DFT results

rhombohedral CaAgBr3 (R-3c) | r2SCAN+rVV10 | ΔEf -1.51 eV atom⁻¹
BaUO2F4 (C2/m) | r2SCAN with spin-orbit coupling | r2SCAN+SOC band gap 2.51 eV
orthorhombic K3VS4 (tripotassium tetrathiovanadate) (Pnma) | r2SCAN+rVV10 | average volume per atom 26.9 Å3/atom; vs measured: volume 27.56 Å³/atom (diffraction)
orthorhombic CoNiAs2 (Pnnm) | a learned potential, quasi-harmonic to first order, on a structure that the potential relaxed and DFT didn't | average linear thermal expansion coefficient at 300 K (machine-learning potential) 10.0 ppm/°C | average Grüneisen parameter at 300 K from a machine-learning potential 1.65 | αV KT (300 K, ML potential) 4.62 MPa/K | axial thermal expansivity along a at T = 300 K using a machine-learned force field 18.0 ppm/°C | b-axis CTE at 300 K (ML potential) 7.6 ppm/°C | MLIP-predicted c-axis CTE at 300 K 4.3 ppm/°C
OsS2 (Pnnm), temperature: 300 | Boltzmann equation in PET-MAD, on a structure that the potential relaxed and DFT didn't | mean LTC at 300 K (phonon Boltzmann equation, machine-learned force field) 31.01 W/m·K | lattice contribution to the thermal conductivity at 300 K, maximum over all directions (Boltzmann transport, machine-learnt potential) 39.10 W/m·K | smallest principal value of the MLIP-based BTE lattice thermal conductivity tensor at 300 K 23.83 W/m·K | κph anisotropy ratio (max/min, 300 K, MLFF + BTE) 1.64 | directionally averaged lattice thermal conductivity κL of the isotopically pure crystal at 300 K from the phonon BTE with an ML potential 31.80 W/m·K | MLIP-predicted mean relative line width of the phonon modes at 300 K from the Peierls-Boltzmann equation 0.6 %
orthorhombic KBaInAs2 (Cmc2_1) | HSE06 | average volume per atom 31.7 Å3/atom
AlB2-type ThAl2 | phonons alone in PBEsol, at 300 K, with spin-orbit coupling | phonon contribution to the electrical resistivity at 300 K, including spin-orbit effects 21.90 μΩ·cm | electron mean free path at 300 K including spin-orbit coupling 26.6 nm
rhombohedral bismuth(III) iodide | r2SCAN+D4 | minimum VB1–VB2 splitting over states near the VBM 0.01 eV | lowest hole effective mass in any crystal direction 2.13 m_e | effective hole mass mh* along the direction of largest mass 2.78 m_e | VB1–VB2 splitting at the VBM 0.20 eV | electron DOS effective mass m*_DOS (limited) 1.55 m_e
tetragonal Sr2Y5As5 (I4/mmm) | r2SCAN+rVV10 | average volume per atom 29.4 Å3/atom
hexagonal SrHgO2 (P6_3/mmc) | HSE06 | net magnetization 0.00 μB/atom
tetragonal Li4RhH4 (I4/m) | r2SCAN | r2SCAN plasma frequency 4.03 eV | electrical resistivity of a square nanowire 8 nm wide at 300 K (r2SCAN) 21.0 μΩ·cm | r2SCAN electron-phonon resistivity at 77 K in the Ziman approximation 1.45 μΩ·cm | temperature coefficient of resistivity (TCR) due to electron-phonon scattering at 300 K, calculated with r2SCAN 0.494 % per K | τ_Drude (300 K, r2SCAN) 19.1 fs | resistivity ratio of the least conductive to the most conductive direction at the r2SCAN level 2.26
tetragonal MoNi5Al6 (P4/mmm) | r2SCAN | net magnetization 0.00 μB/atom
cubic Rh2S (Fm-3m) | PBEsol | average volume per atom 14.0 Å3/atom
orthorhombic LaScS3 (Pnma) | r2SCAN | net magnetization 0.00 μB/atom
cubic NiP2 (Pa-3), temperature: 300 | a constant relaxation time in r2SCAN with spin-orbit coupling | undoped Seebeck coefficient at 300 K 87 uV/K
hexagonal KCdSb (P6_3/mmc) | HSE06 | computed band gap 0.83 eV
Zr(CN2)2 (Pbcn) | r2SCAN+D4 | net magnetization 0.00 μB/atom
tetragonal Ti2In5 (P4/mbm) | r2SCAN+rVV10 | largest atomic magnetic moment 0.77 Bohr magnetons | μ_0M_s 0.00 T | magnitude of the spin polarization at the Fermi level 0.0 % | energy gain of the FM state over the most stable alternative spin configuration -12 meV per magnetic atom
tetragonal LaRuCH2 (P4/mmm) | r2SCAN+rVV10 | net magnetization 0.00 μB/atom
rhombohedral SrSn2As2 (R-3m) | vdW-DF-cx | crystallographic density Dx 5.77 g/cm3 | total density of states (TDOS) at EF 0.03 per eV per atom
hexagonal LiAuPo (P6_3/mmc) | r2SCAN+rVV10 | average volume per atom 25.0 Å3/atom
rhombohedral KBrO3 (potassium bromate) (R3m) | r2SCAN | ω_max(Γ) without LO-TO splitting 800 cm^-1 | Raman shift of the strongest line from 120 to 400 cm⁻¹ 165 cm^-1 | dS/dΩ of the strongest Raman line within 120–400 cm⁻¹ 95.4 10⁻⁹ per cm and steradian | total Raman dS/dΩ (non-LO modes, 120–400 cm⁻¹) 153.1 10⁻⁹ per cm and steradian | integrated intensity of the strongest Raman peak between 120 and 400 cm⁻¹ relative to the whole spectrum 11 %
TiP-type HfP (P63/mmc) | r2SCAN | phonon-limited resistivity at 300 K along the most conductive direction (r2SCAN) 24.20 μΩ·cm
cubic Sr3SbI3 (Pm-3m) | evGW0 from PBE | minimum vertical QP gap in eigenvalue-only self-consistent GW with fixed W (evGW0) 2.68 eV
TcIr2 (Cmcm) | r2SCAN | average volume per atom 14.1 Å3/atom
monoclinic Cd9Te8Cl2 (C2) | r2SCAN+rVV10 | average volume per atom 34.2 Å3/atom
trigonal ordered Ge0.5Si0.5 (P-3m1), temperature: 300 | Boltzmann equation in PET-MAD, on a structure that the potential relaxed and DFT didn't | mean LTC at 300 K (phonon Boltzmann equation, machine-learned force field) 38.50 W/m·K | lattice contribution to the thermal conductivity at 300 K, maximum over all directions (Boltzmann transport, machine-learnt potential) 47.04 W/m·K | smallest principal value of the MLIP-based BTE lattice thermal conductivity tensor at 300 K 21.44 W/m·K | κph anisotropy ratio (max/min, 300 K, MLFF + BTE) 2.19 | directionally averaged lattice thermal conductivity κL of the isotopically pure crystal at 300 K from the phonon BTE with an ML potential 42.24 W/m·K | MLIP-predicted mean relative line width of the phonon modes at 300 K from the Peierls-Boltzmann equation 0.4 %
monoclinic Rb2PbGeBr6 (Pc) | r2SCAN | crystallographic density Dx 4.25 g/cm3 | signed distance to the hull of all other phases (positive above) 18 meV/atom | cohesive energy (E_coh) 2.93 eV atom⁻¹
orthorhombic BaIn2Te4 (Cccm) | r2SCAN+rVV10 | static εr 11.3
monoclinic In3AsSe3 (Cm) | r2SCAN+rVV10 | computed band gap 0.97 eV
tetragonal Na2Hg3PbBi4 (P4/mmm) | r2SCAN+rVV10 | transport spin polarisation Pt (negative for minority spin) 0.0 %
orthorhombic NaAlP2S6 (Fdd2) | r2SCAN, of the electrons alone | refractive index (RI) 2.060 | birefringence 0.310